Computed values

Within r2SCAN with independent particles and HSE06's gap, at 589 nm, triclinic CsZr<sub>2</sub>Ti<sub>3</sub>NbO<sub>13</sub> (P-1) (gap: HSE06, wavelength: 589, thickness: 500) is found to have a refractive index at 589 nm, if that lies below the direct gap of 1.90 and a birefringence at 589 nm, if that lies below the direct gap of 0.192. Within r2SCAN+rVV10, triclinic SmHgW<sub>2</sub>O<sub>8</sub> (P-1) is found to have a density of 8.16 g/cm³. tetragonal LiVRuSi (P4/nmm) was studied in r2SCAN meta-GGA, where its volume equals 13 Å³/atom. Within r2SCAN meta-GGA, a (102) slab of tetragonal BaFe<sub>2</sub>Sb<sub>2</sub> (I4/mmm) is found to have a work function of 4.1 eV. A (01-1) slab of triclinic Ga<sub>3</sub>OCl<sub>5</sub> (P-1) was studied in r2SCAN+rVV10, where its surface energy equals 0.2 J/m2. Within r2SCAN meta-GGA, rhombohedral Ba<sub>2</sub>La<sub>2</sub>TiNb<sub>2</sub>O<sub>12</sub> (R-3) is found to have an energy of formation of -3.4 eV/atom. trigonal BeGaAsTe (P3m1) was studied in r2SCAN+rVV10, where its shear modulus equals 44 GPa and its Young's modulus equals 108 GPa. A (103) slab of orthorhombic Ti<sub>3</sub>Mo (Immm) was studied in r2SCAN meta-GGA, where its work function equals 3.6 eV. Within Boltzmann equation in PET-MAD, on a structure that the potential relaxed and DFT didn't, monoclinic CsCdGaTe<sub>3</sub> (C2/c) (temperature: 300) is found to have a share of the lattice thermal conductivity that is tunnelling between modes at 300 K by the Boltzmann equation in a learned potential of 27.86 %, a share of the heat-carrying phonons' scattering that is by four-phonon collisions at 300 K by the Boltzmann equation in a learned potential of 11.0 %, a free path beyond which half of the heat is carried at 300 K by the Boltzmann equation in a learned potential of 16.2 nm, a lattice thermal conductivity along a at 300 K by the Boltzmann equation in a learned potential of 0.58 W/(m K), a lattice thermal conductivity along b at 300 K by the Boltzmann equation in a learned potential of 0.58 W/(m K) and a lattice thermal conductivity along c at 300 K by the Boltzmann equation in a learned potential of 0.29 W/(m K). Within DD-RSH-CAM with spin-orbit coupling, Be5SeS4 (I-4m2) is found to have a theoretical excess of the least direct gap over the band gap by DD-RSH-CAM of 0.15 eV. tetragonal BaReOsB<sub>2</sub> (I-4m2) was studied in r2SCAN meta-GGA, where its volume equals 19 Å³/atom. tetragonal MnCo<sub>3</sub> (I4/mmm) was studied in r2SCAN meta-GGA, where its net moment equals 2.3 μB/atom. Experiment gives Co0.75Mn0.25 (alloy, Fm-3m) a saturation moment per atom of 0.5 μB (magnetisation).